Crystal & Space group & Case & experimental value & Functional & Remark & Result \\
\hline
Ti$_2$Pd$_3$ & Cmcm & - & - & r2SCAN & - & G 41.9 GPa; modulus of elasticity 116 GPa \\
BCl$_3$ & P6$_3$/m & - & - & a fit to the RPA's screening (on r²SCAN's bands) & - & inverse screening length 1.28 Å⁻¹ \\
Ga$_3$VO$_7$ & R3m & - & - & r²SCAN+U & - & average volume per atom 11.9 Å³/atom \\
Sb$_2$Se$_5$ & Fdd2 & - & - & r²SCAN+rVV10 & - & mass per unit volume 5.15 g/cm³; formation energy ΔE$_{cp}$ relative to the most competing phases 73 meV per atom; energy of cohesion 2.86 eV atom⁻¹ \\
CdMn2I6 & P-31m & - & - & r²SCAN+U+rVV10 & - & average volume per atom 34.6 Å³/atom \\
Mg$_3$Rh$_4$Pb & R$\bar{3}$m & - & - & r2SCAN & - & ΔE$_f$ -0.46 eV atom⁻¹ \\
Pb$_2$Ti$_3$O$_8$ & C2/m & - & - & r²SCAN+U & - & net magnetic moment μ 0.00 μB per atom \\
ordered Pd$_2$Sn$_{0.5}$Si$_{0.5}$ & Pnma & - & - & r²SCAN+rVV10 & - & average volume per atom 15.5 Å³/atom \\
Rh$_2$FeGa & I4/mmm & - & - & PBEsol+DMFT at 600 K with a fixed double counting & - & proportion of states on the magnetic ions at the poorer edge of the DMFT band gap, defined as 0 if the gap is absent or set by a broad band 0.00 %; mean long-time local moment on iron in dynamical mean-field theory 2.98 Bohr magnetons \\
SrCo$_2$H$_6$(111) surface & Pmma & - & - & r2SCAN & - & surface formation energy 0.68 J/m² \\
t-CPPD (Ca$_2$P$_2$O$_7$·2H$_2$O) & - & - & - & r²SCAN+rVV10 & - & net magnetic moment μ 0.00 μB per atom \\
Ce4Mn4O11 & Pm & - & - & r²SCAN+U & the magnetic order is undecided & net magnetic moment μ 0.21 μB per atom \\
MgCd$_2$S$_3$ & Cmc2$_1$ & - & - & r2SCAN & - & calculated direct gap E$_g$^dir 2.41 eV \\
CoSeS & P2$_1$3 & - & - & r2SCAN & - & net magnetic moment μ 0.33 μB per atom \\
chalcopyrite CuInS$_2$ & - & - & volume = 21.04 Å³/atom (diffraction) & r²SCAN+rVV10 & - & average volume per atom 20.9 Å³/atom \\
Li$_4$BaBi$_2$ & R$\bar{3}$m & - & - & r²SCAN+rVV10 & - & G 23 GPa; modulus of elasticity 54 GPa \\
BeSiAsP(121) surface & I2$_1$2$_1$2$_1$ & - & - & r2SCAN & - & surface formation energy 1.14 J/m² \\
Sr$_2$ZnReO$_6$(112) surface & I4/m & - & - & r2SCAN & - & electron work function 3.92 eV \\
NbFe6Ge6 & P6/mmm & (0001) surface & - & r2SCAN & - & surface formation energy 1.20 J/m² \\
Fe$_8$O$_9$ & P1 & - & - & HSE06 & - & ΔE$_f$ -1.56 eV atom⁻¹ \\
K2CN2 & C2/m & - & - & r²SCAN+rVV10 & - & ΔE$_f$ -0.63 eV atom⁻¹ \\
Li4P2O8·4H2O & P21/c & (011) surface & - & r²SCAN+rVV10 & - & surface formation energy 0.42 J/m² \\
cubic RuSe$_2$ & - & - & - & r2SCAN & - & bulk elastic modulus 149 GPa \\
rock-salt MgS & Fm$\bar{3}$m & - & - & diffusion Monte Carlo on cohesion (with LDA's fixed nodes, against r²SCAN+rVV10) & - & DMC correction to the cohesive energy -0.23 eV atom⁻¹ \\
AgZn$_2$GaSe$_4$ & I$\bar{4}$2m & - & - & r²SCAN+rVV10 & - & average volume per atom 23.4 Å³/atom \\
LiY$_2$GaO & P4/mmm & - & - & r2SCAN & - & G 65 GPa; modulus of elasticity 156 GPa \\
ZrCo6Ge6 & P6/mmm & (11-22) surface, no spin & - & r2SCAN & - & surface formation energy 1.69 J/m² \\
Sr(OH)2 & Pnma & - & - & HSE06 & - & calculated electronic band gap 6.00 eV \\
Li$_6$OsN$_4$ & P4$_2$/nmc & u: 4.2, double counting: following, bands: pbesol, kelvin: 600 & - & PBEsol+DMFT at 600 K with U = 4.2 eV, paramagnetic & - & DMFT-calculated electronic gap of the paramagnet 0.0 eV; m*/m$_{band}$ (DMFT) 1.19; coefficient of the T-linear electronic heat capacity per formula unit in DMFT 6.7 mJ/(mol K²); DMFT long-time local moment along one axis in the paramagnetic state, maximum over sites 0.29 Bohr magnetons; maximum instantaneous local moment along a single axis (DMFT) 1.608 Bohr magnetons \\
Ba$_3$Sr$_4$O$_7$ & C2/m & - & - & G0W0@r²SCAN & - & calculated minimum direct gap minus fundamental gap from G0W0, excluding exciton binding 0.01 eV \\
VFe3Si2 & P-3m1 & (0001) surface & - & r2SCAN & - & surface formation energy 1.82 J/m² \\
Sr$_2$Ru$_3$O$_8$ & C2/m & - & - & r2SCAN & - & net magnetic moment μ 0.00 μB per atom \\